## L12 Co₃Ta in Pm3̄m, biaxial ε∥ = -0.75%, (110) plane
optB88-vdW results
volume: 11.8 Å³/atom
lab value: unstrained Co3Ta (Pm-3m): volume 12.36 Å³/atom (diffraction)

## Fe₃Pd₄Pt in I4/mmm
DFT-LDA results
net moment: 1.32 μB/atom

## Li2VCrO4 in C2/m, -3% uniaxial strain along [001]
PET-OMat-S (machine-learned potential) results
energy relative to the unstrained cell: 5.939 meV/atom
uniaxial stress, positive in tension: -6.880 GPa

## Ga₃In₂P₅ in R3m
r2SCAN meta-GGA results
mean electron mass: 0.15 m_e

## Sr2HfRuO6 in P4/mmm, -3% biaxial strain in the (110) plane
DFT (PBE) results
strain normal to the (110) plane: 1.674 %

## HgTi₃ in Pm3̄m
revPBE results
remark: doubtful
mean Fermi velocity: 2.165 10⁵ m/s

## Ag₂CO₃ in C2/m
mBJ results
mean electron mass: 0.63 m_e

## LuFe2O4 in C2/m
r2SCAN meta-GGA results
largest spin moment on one atom: 3.789 μB

## CNbTa in P3m1, P3m1 site ordering, fraction of unlike pairs = 17%
MS2 results
remark: doubtful: it includes the strain energy of another functional's geometry
energy relative to the P3m1 order with 33% unlike pairs: 0.939 meV/atom

## Sc3B5N8 in P3m1
r2SCAN meta-GGA results
density of states within about 0.4 eV of the Fermi level: 0.252 states/eV per atom

## MoSe₈W₃, 2D form
PW91 results
electron affinity: 3.75 eV

## Al₂NiPt in P2₁, biaxial ε∥ = +1.6%, (010) plane
DFT (PBEsol) results
longest distance from Pt to its first shell of neighbours: 2.989 Å
strain normal to the (010) plane: -1.242 %

## GeHfO₈Ti₂ in Pmm2
r2SCAN+rVV10 results
energy of formation: -2.95 eV/atom

## AsIn₂P in P4̄m2, applied [001]–[100] shear of +2.25%
DFT (PBE) results
energy relative to the unstrained cell: 1.572 meV/atom
shear stress: 0.809 GPa

## Cs2PbSnCl6 in P4/mmm, +1.8% shear strain between [110] and [001]
DFT (PBEsol) results
mean electron mass: 0.21 m_e

## Cl₄FeLi₂ in Cmmm
DFT (PBEsol) results
density of states within about 0.2 eV of the Fermi level: 0.588 states/eV per atom
spin polarisation near the Fermi level: -100 %
largest spin moment on one atom: 3.431 μB